DFT results

| Crystal | Space group | Case | measured | Theory | Remark | Result |
|---|---|---|---|---|---|---|
| TiPtGa | P63/mmc | no spin | - | r2SCAN | - | density 11.40 g/cm³; cohesive energy 5.29 eV/atom; states at Fermi level 0.54 per eV per atom |
| Tl2ZnF4 | I4/mmm | - | - | r2SCAN | - | formation energy -2.22 eV per atom |
| BaZnO2 | P63/mmc | - | - | HSE06 | - | calculated band gap 3.89 eV |
| BaSb | Immm | - | - | r2SCAN+rVV10 | - | magnetic moment 0.00 μB per atom |
| Pb3CuO3Br2 | C2/m | - | - | r2SCAN | - | volume 23.6 Å³ per atom |
| K2S2O5 | P21/m | - | - | HSE06 | - | calculated least direct gap 4.80 eV |
| NOCl | Pnma | - | - | HSE06 | - | calculated band gap 3.09 eV |
| Ti2Ni2InSb | R3m | - | - | r2SCAN | - | formation energy -0.49 eV per atom |
| CdI2-type PtO2 | - | - | - | r2SCAN | - | volume 12.0 Å³ per atom |
| α-YSF | P4/nmm | - | - | r2SCAN | - | electronic permittivity by r2SCAN 5.34 |
| Tm4SeS5 | P1 | - | - | r2SCAN | 4f levels left out | calculated least direct gap 2.91 eV |
| Na3H2(BH4) | Cmc21 | - | - | r2SCAN | - | volume 12.5 Å³ per atom |
| ZrCrGe | P4/nmm | - | - | r2SCAN | - | magnetic moment 0.00 μB per atom |
| NiCoS4 | P21/c | - | - | r2SCAN | - | density 4.63 g/cm³; energy above competing phases 7 meV/atom; cohesive energy 3.97 eV/atom; states at Fermi level 0.16 per eV per atom |
| TiGa4 | Cmcm | - | - | r2SCAN | - | formation energy -0.22 eV per atom |
| LiNbO3-type FeScO3 | - | - | ordered moment 3.71 μB (for Fe, 5 K, neutron powder diffraction) | r2SCAN+U | - | largest atomic moment 3.91 μB; magnetisation 0.00 T; lead of parallel spins over the best other order -164.7 meV per magnetic atom |
| Au4In3Sn3 | P3m1 | - | - | r2SCAN | - | density 10.46 g/cm³; energy above competing phases 6 meV/atom; cohesive energy 3.27 eV/atom; states at Fermi level 0.32 per eV per atom |
| NaLaSe2 | I41/amd | - | - | r2SCAN | - | bulk modulus 41 GPa |
| CrFeAs | F-43m | - | CrFeAs (P-62m): band gap 0 eV (metallic, no gap) | r2SCAN | - | calculated band gap 0.00 eV |
| Ni2Ta6C3S6 | P-3m1 | - | - | r2SCAN+rVV10 | - | spin polarisation of the current, negative for the minority spin 0.0 % |
| Ba3HgGa2Al3 | P-62m | - | - | r2SCAN | - | volume 30.6 Å³ per atom |
| ordered Mg0.5Zn0.5Fe2O4 | R3m | - | - | r2SCAN | - | formation energy -1.85 eV per atom |
| Li2Mg3Pb2 | Ibam | - | - | r2SCAN | - | volume 23.1 Å³ per atom |
| HfSeS | P3m1 | - | - | HSE06 | - | calculated band gap 1.52 eV |
| alpha-TeO2 | - | - | cohesive energy 241.8 kcal/mol, or 3.495 eV per atom | AFQMC on cohesion (with the RPA's size correction) | - | cohesive energy by AFQMC 3.66 eV per atom; share of the cohesive energy that comes from correlation 68 % |
| CsS2O6F | P1 | - | - | HSE06 | - | formation energy -1.58 eV per atom |
| Fe2Sc3B3O12 | Ia-3d | - | - | r2SCAN+U | - | density 4.40 g/cm³; energy above competing phases 107 meV/atom |
| BaFe2O4 | Cmc21 | - | - | r2SCAN+U | - | magnetic moment 0.00 μB per atom |
| Fe2SbF3 | C2 | - | - | r2SCAN+U | - | magnetic moment 0.00 μB per atom |
| AgMnTe2 | I-42d | - | - | r2SCAN | - | magnetic moment 1.00 μB per atom |
| Sc5Rh2Cd5 | F-43m | no spin | - | r2SCAN | - | volume 21.0 Å³ per atom |
| LiNdTeS | R-3m | - | - | HSE06 | 4f levels left out | calculated band gap 1.62 eV |